Simulation summary

formula  space group  case  theory  volume [Å³ per atom]  experimental value
BiRuO3  R3c  -  PBEsol  12  -
tetragonal ordered In<sub>0.5</sub>Ga<sub>0.25</sub>Al<sub>0.25</sub>P  P-4m2  under biaxial strain of +1% in the (001) plane  r2SCAN  23  -
Sc2AlN3  Immm  +0.5% biaxial strain in the (001) plane  PBEsol  10  -
Mg3SSeTe  P3m1  -  SevenNet-0 (machine-learned potential)  28  -
B1 NdS  -  ε_[001] = -1.2%, uniaxial  CHGNet 0.3.0 (machine-learned potential)  24  unstrained NdS (Fm-3m): volume 23.16 Å³/atom (diffraction)
L12 PtFe3  Pm-3m  -  revPBE  13  volume 14.49 Å³/atom (diffraction)
cubic Co<sub>3</sub>Au  Pm-3m  -  PBEsol  12  -
CaF2  P42/mnm  -  PBE  16  CaF2 (Fm-3m): volume 13.59 Å³/atom (diffraction)
orthorhombic CdZnSnO<sub>4</sub>  Imma  under biaxial strain of +1.6% in the (010) plane  PET-MAD-S 1.6 (machine-learned potential)  13  -
trigonal GaAl<sub>2</sub>As<sub>3</sub>  P3m1  under biaxial strain of +2.4% in the (0001) plane  PBEsol  24  -
rhombohedral ZnHfP<sub>2</sub>  R3m  4 GPa  PET-MAD-S 1.6 (machine-learned potential)  21  -
KMgBiH6  P3m1  -  r2SCAN+D3(BJ)  15  -
BaPbHf2O6  Amm2  -  PBEsol  14  -
orthorhombic NbW<sub>2</sub>MoS<sub>8</sub>  Pmm2  under biaxial strain of +2% in the (010) plane  r2SCAN+D3(BJ)  19  -
antifluorite K<sub>2</sub>Se  -  -  PBEsol  37  volume 37.69 Å³/atom (diffraction)
GeSiO4  Cmmm  at 1.5 GPa  PBEsol+D3  9  -
tetragonal Nb<sub>2</sub>CN  P4/nmm  -  PET-OMAD-S (machine-learned potential)  11  -
trigonal SnSi<sub>5</sub>C<sub>3</sub>Ge<sub>3</sub>  P3m1  -  PET-OMat-S (machine-learned potential)  17  -
rhombohedral Hf<sub>5</sub>CN<sub>4</sub>  R-3m  ε_[1-100] = -1.5%, uniaxial  PBE  12  -
Ba2BiTaO6  R-3  +1.6% biaxial strain in the (0001) plane  SevenNet-0+D3(BJ) (machine-learned potential)  16  -
La2WO6  P212121  -  r2SCAN  15  La2WO6 (Pmn21): volume 15.04 Å³/atom (298 K, diffraction)
Sn3Ge5  P3m1  +0.75% uniaxial strain along [11-20]  MACE-MPA-0 (machine-learned potential)  28  -
Mg3V2O8  Cmce  -  PBE+U  11  -
trigonal ordered MoSe<sub>0.25</sub>Te<sub>1.75</sub>  P3m1  ε_[1-100] = +0.5%, uniaxial  LDA  24  -